C24H12B2N4S4 (P-1): calculated and measured properties

Volume
- calculated, rVV10: 12.09 Å³/atom
- calculated, r2SCAN+D3(BJ): 12.16 Å³/atom
- calculated, vdW-DF3-opt1: 11.69 Å³/atom
- calculated, LDA: 11.22 Å³/atom
- calculated, HSE06+D3(BJ): 12.25 Å³/atom
- calculated, r2SCAN+rVV10: 11.88 Å³/atom
- calculated, r2SCAN+D4: 12.29 Å³/atom
- calculated, PBEsol+D3(BJ): 11.5 Å³/atom
- experiment: 12.53 Å³/atom (173 K, diffraction)
- experiment: 12.65 Å³/atom (173 K, diffraction)